Computed values

[DFT-r2SCAN] Co3CuO [Pm-3m, #221]: average DOS within approximately ±0.2 eV of the Fermi level = 0.959 states/eV per atom, spin polarization near EF = -81.13 %, G_Hill = 80.68 GPa, E_Hill = 210.6 GPa, elastic stiffness constant C11 = 335.6 GPa, elastic stiffness constant C12 = 102.4 GPa
[optB88-vdW] Nb4B2SnSe [P-6m2, #187]: average DOS within approximately ±0.2 eV of the Fermi level = 0.390 states/eV per atom
[DFT (LDA)] Ta5Mn4Ni [P4/mmm]: average DOS within approximately ±0.2 eV of the Fermi level = 0.601 states/eV per atom
[DFT-PBEsol] Fe9Ge [C2/m, #12], uniaxial strain ∥ [001]: +0.8% (remark: doubtful): average DOS within approximately ±0.2 eV of the Fermi level = 0.814 states/eV per atom
[DFT-r2SCAN] Mn2O3 [R-3, #148]: average DOS within approximately ±0.2 eV of the Fermi level = 0.752 states/eV per atom, maximum spin magnetic moment on a single atom = 3.109 μB [measured: Mn2O3 (Pbca): ordered moment 3.5 μB (for Mn, 2 K, neutron powder diffraction)]
[AM05] RuCo4Ni3 [Pmm2]: average DOS within approximately ±0.2 eV of the Fermi level = 1.279 states/eV per atom, spin polarization near EF = -34.51 %, maximum spin magnetic moment on a single atom = 1.701 μB
[DFT-r2SCAN] AgScInAl [Pmmm]: average DOS within approximately ±0.2 eV of the Fermi level = 0.489 states/eV per atom, mean carrier speed at the Fermi energy = 6.561 10⁵ m/s
[r²SCAN+rVV10] TaPt2Al5 [I4/mmm, #139], keeping the TaNi2Al5 lattice: average DOS within approximately ±0.2 eV of the Fermi level = 0.368 states/eV per atom
[DFT (LDA)] Mn3Al [P4/mmm, #123]: average DOS within approximately ±0.2 eV of the Fermi level = 1.113 states/eV per atom, mean carrier speed at the Fermi energy = 2.039 10⁵ m/s
[DFT (LDA)] RuAgCo [Pmm2, #25], keeping the RuIrCo lattice: average DOS within approximately ±0.2 eV of the Fermi level = 1.332 states/eV per atom, spin polarization near EF = -44.27 %, maximum spin magnetic moment on a single atom = 1.577 μB
[HSEsol] Ca2HfNb3Ir4 [C222, #21]: average DOS within approximately ±0.2 eV of the Fermi level = 0.277 states/eV per atom
[MGGAC] cubic TaC, +1.6% [110] uniaxial strain, lateral dimensions fixed: average DOS within approximately ±0.2 eV of the Fermi level = 0.298 states/eV per atom, mean carrier speed at the Fermi energy = 10.08 10⁵ m/s
[DFT-PBEsol] Ir2InB [Cmcm, #63]: average DOS within approximately ±0.2 eV of the Fermi level = 0.299 states/eV per atom
[DFT-PBEsol] SnIn2GeP4 [Fmm2, #42], under biaxial strain of +3% in the (001) plane: average DOS within approximately ±0.2 eV of the Fermi level = 0.138 states/eV per atom, elastic strain energy = 10.31 meV/atom, average in-plane stress (tensile positive) = 2.257 GPa
[PBEsol+SOC] CrMn2Pd [Fm-3m, #225] (remark: doubtful: the cells may be in different spin or electronic states, so their differences needn't come from the stated change): average DOS within approximately ±0.2 eV of the Fermi level = 2.654 states/eV per atom, maximum spin magnetic moment on a single atom = 3.469 μB, largest orbital moment magnitude on any atom = 0.031 μB
[vdW-DF3-opt1] Pb3Te4 [R-3m, #166]: average DOS within approximately ±0.2 eV of the Fermi level = 0.693 states/eV per atom
[r²SCAN+rVV10] NbMoS4 [R3m, #160], at 1.5 GPa: average DOS within approximately ±0.2 eV of the Fermi level = 0.431 states/eV per atom
[WC] InGaP2 [Pmm2]: average DOS within approximately ±0.2 eV of the Fermi level = 0.357 states/eV per atom, mean carrier speed at the Fermi energy = 10.18 10⁵ m/s
[rVV10] CrGeO3 [Pmma], spins ferromagnetic: average DOS within approximately ±0.2 eV of the Fermi level = 0.322 states/eV per atom, maximum spin magnetic moment on a single atom = 3.416 μB
[DFT-r2SCAN] Zr8V [I4/mmm, #139], under biaxial strain of -3% in the (001) plane: average DOS within approximately ±0.2 eV of the Fermi level = 1.710 states/eV per atom, average in-plane stress (tensile positive) = -0.452 GPa
[DFT-HSE06] UCu2P2 [P-3m1, #164], under biaxial strain of +0.75% in the (10-10) plane: average DOS within approximately ±0.2 eV of the Fermi level = 0.025 states/eV per atom, spin polarization near EF = 99.19 %, maximum spin magnetic moment on a single atom = 1.848 μB [measured: unstrained UCu2P2 (P-3m1): ordered moment 2 μB (for U)]
[DFT-r2SCAN] ScNbZn4 [F-43m, #216]: average DOS within approximately ±0.2 eV of the Fermi level = 1.425 states/eV per atom
[DFT-PBEsol] In [Pa-3, #205]: average DOS within approximately ±0.2 eV of the Fermi level = 0.449 states/eV per atom
[DFT-HSE06] CoSi2 [I4/mcm]: average DOS within approximately ±0.2 eV of the Fermi level = 0.229 states/eV per atom
[DFT-r2SCAN] IrRh6Cd [P4/mmm, #123], keeping the IrRh6Zn lattice (remark: doubtful: the average over energy may be far from the value at the Fermi level itself, and can even change the other way): average DOS within approximately ±0.2 eV of the Fermi level = 0.925 states/eV per atom
[HSE12s] Fe7Cu [Fm-3m, #225]: average DOS within approximately ±0.2 eV of the Fermi level = 0.448 states/eV per atom, spin polarization near EF = -51.03 %, maximum spin magnetic moment on a single atom = 3.319 μB
[BEEF-vdW] delta-NbNi3, [010], [100] shear strain component = +2.25%: average DOS within approximately ±0.2 eV of the Fermi level = 0.645 states/eV per atom
[TPSS] Mg4In3Sn [P4/mmm, #123] (remark: doubtful): average DOS within approximately ±0.2 eV of the Fermi level = 0.422 states/eV per atom
[DFT (LDA)] ScTiMn4 [F-43m], spins parallel (remark: doubtful: a missing or small moment may come from starting with too little spin, or none): average DOS within approximately ±0.2 eV of the Fermi level = 1.518 states/eV per atom, maximum spin magnetic moment on a single atom = 0.001 μB
[WC] SnCd3Se4 [I4/mmm, #139]: average DOS within approximately ±0.2 eV of the Fermi level = 0.166 states/eV per atom
[DFT (LDA)] TiSe2 [P63mc, #186], under biaxial strain of -0.8% in the (0001) plane: average DOS within approximately ±0.2 eV of the Fermi level = 0.339 states/eV per atom
[DFT (LDA)] RhPdNi2Sn2 [P4mm, #99]: average DOS within approximately ±0.2 eV of the Fermi level = 0.480 states/eV per atom